Computed values

crystal	symmetry	case	functional	remark	result	measured
CsVF$_{3}$	R$\bar{3}$m, rhombohedral	-	r2SCAN+U	-	V/N 16.5 Å³/atom	-
monazite-type yttrium phosphate	-	-	r²SCAN	-	V/N 11.3 Å³/atom	YPO4 (I41/amd): volume 11.87 Å³/atom (diffraction)
Ni$_{2}$SeS	R3m, rhombohedral	-	r2SCAN+rVV10	-	net magnetic moment μ 0.01 Bohr magnetons per atom	-
FeF3	Pmma	-	r2SCAN+U	-	V/N 12.7 Å³/atom	FeF3 (R-3c): volume 12.98 Å³/atom (diffraction)
Sc$_{2}$Ir$_{5}$BeB$_{2}$	P4/mbm, tetragonal	-	r²SCAN	-	B$_{0}$ 250 GPa	-
BiOsO4	P-1	-	r²SCAN	-	shear modulus 67 GPa; Young's modulus 173 GPa	-
VCrAl(10$\bar{1}$2)	P$\bar{3}$m1, trigonal	-	r²SCAN	-	work function 3.86 eV	-
WBi3	P3m1	-	r2SCAN+rVV10	-	V/N 30.6 Å³/atom	-
gallium oxide	C2/m, monoclinic	-	r²SCAN	-	calculated VBM–CBM gap 2.63 eV	Ga2O3 (β, monoclinic): band gap 4.8 eV (approximate)
Cu$_{5}$InSe$_{4}$	P1, triclinic	-	r2SCAN+rVV10	-	V/N 19.6 Å³/atom	-
fluorite-type lead dioxide(211)	-	-	r2SCAN+rVV10	perhaps lowered by a distortion	surface energy 0.91 J/m²	-
Ti$_{3}$Ni$_{8}$Zn$_{5}$	Pm$\bar{3}$m, cubic	-	GGA-PBEsol	-	E$_{f}$ -0.37 eV atom⁻¹	-
YFeC	Imma, orthorhombic	-	r²SCAN	-	V/N 15.9 Å³/atom	-
Zr$_{5}$Pb$_{3}$O	P6$_{3}$/mcm, hexagonal	-	r²SCAN	-	E$_{f}$ -0.91 eV atom⁻¹	-
Cu$_{2}$IrO$_{5}$	C2/c, monoclinic	-	r²SCAN	-	ρ$_{calc}$ 8.39 g/cm^3; energy above the convex hull of competing phases 56 meV atom⁻¹; E$_{coh}$ 4.35 eV atom⁻¹; N(E$_{F}$) 0.44 per eV per atom	-
Lu$_{2}$MoO$_{5}$	P4$_{2}$/m, tetragonal	-	r²SCAN	-	E$_{f}$ -3.17 eV atom⁻¹	-
HfO(CO3)	P-1	-	r2SCAN+rVV10	-	V/N 10.6 Å³/atom	-
GeMoO$_{4}$	P2$_{1}$3, cubic	-	r²SCAN	-	calculated direct gap E$_{g}$^dir 3.25 eV	-
Si8B12P	C2/m	no spin	r²SCAN	-	ρ$_{calc}$ 2.46 g/cm^3; E$_{coh}$ 5.50 eV atom⁻¹; N(E$_{F}$) 0.081 per eV per atom	-
Na$_{2}$RhSiSe$_{5}$	P$\bar{1}$, triclinic	no spin	r2SCAN+rVV10	-	V/N 23.6 Å³/atom	-
In$_{4}$BiAs$_{3}$	I$\bar{4}$2m, tetragonal	-	r2SCAN+rVV10	-	B$_{0}$ 53 GPa	-
Mn3Pb	Cmcm	-	r²SCAN	-	highest magnetic moment on any atom 4.04 μ_B; saturation magnetization 0.66 T; absolute DOS spin polarization at E$_{F}$ 8 %; energetic preference for ferromagnetism over the lowest-lying alternative ordering -35 meV per magnetic atom	-
NaCaBiO4	Imma	-	HSE	-	calculated direct gap E$_{g}$^dir 2.80 eV; calculated band gap with SOC 2.66 eV; ρ$_{calc}$ 5.13 g/cm^3; energy above the convex hull of competing phases 50 meV atom⁻¹	-
Sr$_{2}$YAlO$_{5}$	P4$_{2}$/mnm, tetragonal	-	r²SCAN	-	V/N 15.1 Å³/atom	-
Al$_{5}$BiP$_{4}$	R$\bar{3}$m, rhombohedral	no spin	r2SCAN+rVV10	-	ρ$_{calc}$ 3.39 g/cm^3; E$_{coh}$ 4.03 eV atom⁻¹; N(E$_{F}$) 0.143 per eV per atom	-
Sn$_{2}$Si	P$\bar{3}$m1, trigonal	-	r²SCAN	-	E$_{f}$ 0.21 eV atom⁻¹	-
LaCr2Th2N6	I4/mmm	(001) surface	GGA-PBEsol	-	work function 1.69 eV	-
antimony selenoiodide	Pnma, orthorhombic	-	r2SCAN+rVV10	-	B$_{0}$ 21 GPa	-
Cr3B7O13Br	F-43c	-	HSE	-	calculated direct gap E$_{g}$^dir 4.39 eV	-
MnFe$_{2}$P$_{3}$	Pnma, orthorhombic	-	r²SCAN	-	net magnetic moment μ 0.00 Bohr magnetons per atom	-
RhTi$_{4}$N$_{3}$	P6$_{3}$/mmc, hexagonal	-	r²SCAN	-	shear modulus 85.6 GPa; Young's modulus 231 GPa	-
GdY$_{3}$RuI$_{5}$	Aem2, orthorhombic	-	r²SCAN	-	E$_{f}$ -1.27 eV atom⁻¹	-